trigonal Sr3TiAl2O9 (P-3m1, #164), +0.5% biaxial strain in the (0001) plane | DFT (PBEsol) | volume 11.2 Å³ per atom
orthorhombic CdZn3SeTe3 (Amm2, #38), +1% biaxial strain in the (010) plane | hybrid DFT (HSE06) | computed band gap 1.69 eV
ZrReSn2S8 (C2/m) | PET-MAD-S 1.6 (machine-learned potential) | lowest optical phonon at the zone centre (negative if imaginary) 49.35 cm⁻¹
rhombohedral HgMn3S2Te2 (R3m, #160) | optB88-vdW (remark: not the ground state; doubtful: it includes the strain energy of another functional's geometry) | energy of formation -0.22 eV per atom
rhombohedral Sn2Si3Ge5 (R3m, #160) | DFT (PBEsol) | shear modulus (Hill average) 38.92 GPa | Young's modulus (Hill average) 97.24 GPa | elastic constant C11 116.5 GPa | elastic constant C12 40.88 GPa | elastic constant C13 32.59 GPa | elastic constant C33 137.2 GPa
orthorhombic FeB (Cmcm, #63) | WC | net moment 0.73 μB per atom [observed: FeB (FeB type, Pnma): saturation moment per atom = 0.56 μB (bulk magnetic measurements)]
triclinic CuV2O6 (P-1, #2) | optB86b-vdW | largest spin moment on one atom 0.546 μB [observed: ordered moment = 0.7 μB (triclinic, for Cu, 0 K, powder neutron diffraction with NMR extrapolation)]
monoclinic Sc2HfO5 (C2/c, #15), on the lattice of Lu2HfO5 | DFT (PBEsol) | static permittivity 30.3
CdIn2SnO6 (R3), +3% uniaxial strain along [1-100] | MS1 | computed band gap 1.29 eV
cubic Mg3Cd5C4 (P-43m, #215) | DFT (PBEsol) | energy of formation 0.74 eV per atom
monoclinic CsBr2 (C2/m, #12) | DFT (LDA) (remark: without LO-TO splitting) | top optical phonon 229 cm⁻¹
tetragonal InGa3Al2N6 (P-4m2, #115) | HLE16 | mean electronic relative permittivity 4.961 | long-wavelength refractive index (mean over directions) 2.227
monoclinic La4AlGa3 (Cm, #8) | MACE-MPA-0 (machine-learned potential) | volume 28.3 Å³ per atom
monoclinic NaAlP2S6 (C2, #5) | HSE06+D3 | volume 21.0 Å³ per atom
tetragonal Ti2Rh (I4/mmm, #139) | AM05 | lowest optical phonon at the zone centre (negative if imaginary) 179.0 cm⁻¹
hexagonal PuCl3 (P63/m, #176), +3% biaxial strain in the (0001) plane | SOGGA (remark: doubtful) | density of states within about 0.2 eV of the Fermi level 2.346 states/eV per atom | spin polarisation near the Fermi level 100 %
SiO2 (I-42d) | Tersoff (force field) | energy relative to the C2221 structure -25.22 meV/atom
tetragonal HfSiO4 (I41/amd, #141), +0.5% uniaxial strain along [001] | SCAN+rVV10 | energy relative to the unstrained cell 0.292 meV/atom | uniaxial stress, positive in tension 2.005 GPa
tetragonal Ti6Co4CuAg (I4/mmm, #139) | DFT (r2SCAN) | density 6.785 g/cm³ | mean distance to the nearest neighbour 2.611 Å | lattice constant a 4.172 Å | lattice constant c 19.53 Å | mean distance from Cu to its 14 nearest neighbours 2.923 Å | mean distance from Ag to its 14 nearest neighbours 2.923 Å
chalcopyrite BeGeP2 | HLE17 | computed band gap 1.71 eV
orthorhombic NaGaSeTe (I212121, #24) | DFT (r2SCAN) | hole mass (harmonic mean over directions) 0.464 m_e | shear modulus (Hill average) 9.34 GPa | Young's modulus (Hill average) 25.02 GPa | Poisson's ratio (Hill average) 0.340 | longitudinal speed of sound in a polycrystal 3.035 km/s
BiSb3S6 (Cm) | rVV10 | volume 26.4 Å³ per atom
Ni2GaAl (P63/mmc) | DFT (PBEsol) | resistivity from phonons at 300 K (in the basal plane) 5.725 μΩ cm | resistivity from phonons at 300 K (along c) 10.45 μΩ cm | electron-phonon coupling constant λ 0.215 | electrons' mean free path at 300 K 13.83 nm
cubic SnGe5N8 (F-43m, #216), +0.8% biaxial strain in the (001) plane | DFT (r2SCAN) | volume 10.6 Å³ per atom